First-principles data

Ga2O8Si2Sr (C2/c)
functional: r2SCAN
volume: 14.1 Å^3/atom
experiment: volume = 13.97 Å³/atom (diffraction)

AlCu2InRh2Ti2 (P-4m2)
functional: r2SCAN
V_zz(In): 1.01 ×10²¹ V/m²
quadrupole asymmetry parameter for indium: 0.00
unsigned quadrupole coupling constant (QCC) of In: 18.9 MHz
position of the highest-frequency peak in the indium NQR spectrum: 3.16 MHz
V_zz(Al): 0.43 ×10²¹ V/m²
quadrupole asymmetry parameter for aluminum: 0.00

potassium zinc uranium chloride (KZn2UCl8) (R-3)
functional: r2SCAN+U
magnetic moment on the uranium atom: 2.73 μ_B

SrLaZn (I4mm)
functional: r2SCAN
V_zz(Sr): -2.01 ×10²¹ V/m²
quadrupole asymmetry parameter for strontium: 0.00
unsigned quadrupole coupling constant (QCC) of Sr: 14.8 MHz
position of the highest-frequency peak in the strontium NQR spectrum: 2.47 MHz
V_zz(La): 0.36 ×10²¹ V/m²
quadrupole asymmetry parameter for lanthanum: 0.00